{"compound": "Cu3Au-type TiPt3", "method": "LAK", "remark": "doubtful: it includes the strain energy of another functional's geometry", "heat of formation [eV/atom]": -0.9}
{"compound": "Mo2CoNi", "space_group": "I4/mmm, No. 139", "method": "SCAN+rVV10", "remark": "doubtful: it includes the strain energy of another functional's geometry", "heat of formation [eV/atom]": 0.0}
{"compound": "VTe2", "space_group": "P-3m1, No. 164", "method": "r2SCAN+D3(BJ)", "cell volume per atom [Å³ per atom]": 26, "experimental value": "VTe2 (C2/m): volume 24.47 Å³/atom (diffraction)"}
{"compound": "Nb2Cd3Ir3", "space_group": "R-3m, No. 166", "system": "1/1 superlattice", "method": "PET-OMat-S (machine-learned potential)", "B0 [GPa]": 172}
{"compound": "Sc2AuTl", "space_group": "P4/mmm, No. 123", "method": "r²SCAN", "heat of formation [eV/atom]": -0.6}
{"compound": "YBiIn2O6", "space_group": "P-6m2", "system": "2 + 2 superlattice", "method": "r²SCAN", "theoretical band gap Eg [eV]": 1.5}
{"compound": "K2AlInSb2", "space_group": "Cm", "system": "3 + 3 superlattice", "method": "WC", "theoretical band gap Eg [eV]": 0.2}
{"compound": "SrIrRhB2", "space_group": "F222, No. 22", "system": "1/1 superlattice", "method": "SevenNet-l3i5 (machine-learned potential)", "cell volume per atom [Å³ per atom]": 16}